{"compound": "Cd2GaLiS4", "space_group": "Pmn21", "method": "DFT-r2SCAN", "remark": "with a line 90% as strong at 217 cm⁻¹", "strongest Raman line above 50 cm⁻¹ [cm⁻¹]": 227}
{"compound": "BiCa2CrO6", "space_group": "Cmc21", "method": "DFT-r2SCAN", "bulk modulus [GPa]": 73}
{"compound": "L21 Ag2InLa", "lab value": "volume = 22.90 Å³/atom (diffraction)", "method": "DFT-r2SCAN", "volume [Å³ per atom]": 23.3}
{"compound": "Zr3Al", "space_group": "Pm-3m", "lab value": "Young's modulus = 135 GPa (L1_2)", "method": "r2SCAN+rVV10", "shear modulus [GPa]": 60, "Young's modulus [GPa]": 152}
{"compound": "As2GeK2(100) surface", "space_group": "Ibam", "method": "r2SCAN+rVV10", "surface energy [J/m²]": 0.37}
{"compound": "ZnGe2O5", "space_group": "Cmcm", "method": "DFT-HSE06", "net magnetic moment [μB per atom]": 0.00}
{"compound": "C3Ga2V5", "space_group": "R-3m", "system": "neutral v_Ga defect, at the Ga-rich extreme", "method": "DFT-r2SCAN", "formation energy [eV]": 2.25}
{"compound": "MnPt2Se6", "space_group": "P-31m", "method": "the single-layer tool (HSE06, on r2SCAN+rVV10's structure)", "band gap of a free layer in HSE06 [eV]": 1.03}
{"compound": "AlPSeZn", "space_group": "R3m", "method": "r2SCAN+rVV10", "remark": "no self-trapped carrier was found", "hole self-trapping energy [eV]": 0.00}
{"compound": "sulvanite copper tantalum telluride(100) surface", "method": "the study of adsorption in HSE06+D4 (starting from r2SCAN's structures)", "remark": "at this coverage", "adsorption energy of H by HSE06+D4 [eV]": 0.93}
{"compound": "F7K3Mg2", "space_group": "I4/mmm", "method": "r2SCAN+rVV10", "formation energy [eV per atom]": -3.52}
{"compound": "LiNdO6Ti2", "space_group": "Pmc21", "method": "DFT-HSE06", "remark": "4f levels left out", "calculated band gap [eV]": 4.73}
{"compound": "Ag3GeO4", "space_group": "P-43n", "method": "DFT-r2SCAN", "largest atomic moment [μB]": 0.16, "magnetisation [T]": 0.11, "size of the spin polarisation at Fermi level [%]": 79, "lead of parallel spins over the best other order [meV per magnetic atom]": 10}
{"compound": "O9Pb3Ti2Zr", "space_group": "Pmm2", "system": "Sb_Zr defect", "method": "r2SCAN, against HSE06's band edges", "defect's donor level, below the conduction-band bottom [eV]": 0.51, "defect's acceptor level, above the valence-band top [eV]": 2.87, "defect's deepest level, from the nearer band edge [eV]": 0.51, "peak of the defect's emission [eV]": 2.47, "defect's classical barrier to capture [eV]": 2.72}
{"compound": "CaHgNi2", "space_group": "Pmma", "method": "DFT-r2SCAN", "shear modulus [GPa]": 40, "Young's modulus [GPa]": 102}
{"compound": "Ni3Bi2Se2", "space_group": "R-3m", "method": "r2SCAN+rVV10", "net magnetic moment [μB per atom]": 0.00}
{"compound": "BaN2Ti", "space_group": "P4/nmm", "method": "the study of doping limits (r2SCAN, against HSE06's band edges)", "p-type doping limit above the valence-band top [eV]": 0.39, "n-type doping limit below the conduction-band bottom [eV]": -1.03}
{"compound": "Cu3AsSe3S", "space_group": "Cm", "system": "(010) surface", "method": "DFT-r2SCAN", "remark": "on (010), nearest to Se", "barrier to splitting adsorbed CH4 in r2SCAN [eV]": 2.01, "barrier to splitting gaseous CH4 in r2SCAN [eV]": 1.932, "transition-state energy for splitting CH4 in r2SCAN [eV]": 1.93}
{"compound": "ScHf3N", "space_group": "Pm-3m", "method": "DFT-r2SCAN", "formation energy [eV per atom]": -0.72}
{"compound": "HfO6Si2", "space_group": "Ibam", "method": "G0W0@r2SCAN, before the exciton", "calculated band gap by G0W0, before the exciton [eV]": 8.24}
{"compound": "AgTe4Y5(001) surface", "space_group": "I4/m", "method": "r2SCAN+rVV10", "surface energy [J/m²]": 0.69}
{"compound": "K3ZnH5", "space_group": "I4/mcm", "lab value": "volume = 17.83 Å³/atom (diffraction)", "method": "DFT-r2SCAN", "volume [Å³ per atom]": 17.2}
{"compound": "Mg4Sb2O9", "space_group": "P-3c1", "method": "DFT-r2SCAN", "net magnetic moment [μB per atom]": 0.00}
{"compound": "Ca2CuGe", "space_group": "Amm2", "method": "DFT-r2SCAN", "net magnetic moment [μB per atom]": 0.00}
{"compound": "Ce7Ga", "space_group": "Fm-3m", "method": "DFT-r2SCAN", "density [g/cm³]": 8.76, "energy above competing phases [meV/atom]": 47, "cohesive energy [eV/atom]": 3.95, "states at Fermi level [per eV per atom]": 2.12}
{"compound": "farringtonite-type cobalt orthophosphate", "lab value": "density = 3.8 g/cm³ (monoclinic)", "method": "DFT-HSE06", "calculated least direct gap [eV]": 4.74, "density [g/cm³]": 3.77, "energy above competing phases [meV/atom]": -64}
{"compound": "CaHg3Te4", "space_group": "P-43m", "method": "DFT-HSE06", "calculated least direct gap [eV]": 0.82}
{"compound": "AlCuTi", "space_group": "Amm2", "method": "DFT-r2SCAN", "largest atomic moment [μB]": 1.06, "magnetisation [T]": 0.35, "size of the spin polarisation at Fermi level [%]": 16, "lead of parallel spins over the best other order [meV per magnetic atom]": 20}
{"compound": "La2MgTiO6", "space_group": "P21/c", "method": "DFT-HSE06", "net magnetic moment [μB per atom]": 0.00}
{"compound": "MgMoN2", "space_group": "P63/mmc", "system": "Li on Mo's site", "method": "the study of a defect in HSE06 (with r2SCAN's lattice and size correction)", "defect's deepest level by HSE06, from the nearer band edge [eV]": 0.55}
{"compound": "Ga2P4SiZn(110) surface", "space_group": "I-42m", "method": "DFT-r2SCAN", "surface energy [J/m²]": 0.95}
{"compound": "CaFeLaO6Sb", "space_group": "P1", "method": "r2SCAN+U", "net magnetic moment [μB per atom]": 0.00}